First-principles data

Q: What does DFT-HSE06 give for K6Au3Bi in Fm-3m?
A: The calculated lowest direct bandgap is 1.11 eV.

In experiments on Cs2SnCl6 (Fm-3m), the optical gap is 4.66 eV (diffuse reflectance).
Task: estimate the DFT-HSE06 result for vacancy-ordered double perovskite Cs2SnCl6 in Fm-3m.
Answer: calculated lowest direct bandgap 4.04 eV

Task: estimate the DFT-HSE06 result for LiBaP7 in R3m.
Answer: calculated lowest direct bandgap 2.19 eV

In experiments on MgSnN2 (alloy, Fm-3m), the band gap is 2.3 eV.
Q: What does r2SCANh give for magnesium tin nitride (MgSnN2) in Pmc21?
A: The calculated lowest direct bandgap is 2.10 eV, the calculated density is 5.16 g/cm^3 and the signed distance to the hull of all other phases (positive above) is 5 meV per atom.

In the lab, LiF (Fm-3m) shows a density of 2.6 g/cm³ (single crystal, 293 K). In the lab, LiF (rock salt, Fm-3m) shows a band gap of 13.7 eV (mostly low-temperature values).
Q: What does DFT-HSE06 give for wurtzite LiF in P63mc?
A: The calculated lowest direct bandgap is 9.96 eV, the calculated density is 2.16 g/cm^3 and the signed distance to the hull of all other phases (positive above) is -761 meV per atom.

Task: estimate the r2SCAN+rVV10 result for Rb2CrCl4F2 in I4/mmm.
Answer: calculated lowest direct bandgap 0.60 eV

Q: What does HSEsol give for SrCa3S4 in Cmmm?
A: The calculated lowest direct bandgap is 3.22 eV, the calculated density is 2.96 g/cm^3 and the signed distance to the hull of all other phases (positive above) is 14 meV per atom.

Task: estimate the DFT-HSE06 result for Al2PbAs2S in R3m.
Answer: calculated lowest direct bandgap 1.96 eV

When LuTaO4 (phase not stated) is measured, the density is 9.75 g/cm³.
Q: What does DFT-HSE06 give for lutetium tantalate (LuTaO4) in P21?
A: The calculated lowest direct bandgap is 5.02 eV, the calculated density is 10.02 g/cm^3 and the signed distance to the hull of all other phases (positive above) is 64 meV per atom.

Q: What does HSEsol give for ordered Mg0.5Zn0.5Te0.25Se0.75 in Fmm2?
A: The calculated lowest direct bandgap is 2.54 eV, the calculated electronic band gap E_g with SOC included is 2.37 eV, the calculated density is 4.42 g/cm^3 and the signed distance to the hull of all other phases (positive above) is 57 meV per atom.

Task: estimate the DFT-PBE result for Y5Mo2O12 in C2/m.
Answer: calculated lowest direct bandgap 0.25 eV

Q: What does r2SCAN+U give for CsCoF6 in C2/m?
A: The calculated lowest direct bandgap is 1.44 eV.

In experiments on Hg3S2Cl2 (I213), the optical gap is 3.2 eV and the density is 6.89 g/cm³ (corderoite (α), cubic).
Task: estimate the HSE06+D3 result for corderoite (Hg3S2Cl2).
Answer: calculated lowest direct bandgap 3.11 eV, calculated density 6.95 g/cm^3 and signed distance to the hull of all other phases (positive above) -50 meV per atom

Task: estimate the DFT-HSE06 result for Pb2TiO3(CO3) in R-3.
Answer: calculated lowest direct bandgap 1.86 eV

Q: What does DFT-HSE06 give for Ba5PbP2 in C2/c?
A: The calculated lowest direct bandgap is 0.55 eV.

Q: What does DFT-HSE06 give for ordered NaW1.5Mo1.5S3 in P-6?
A: The calculated lowest direct bandgap is 0.66 eV.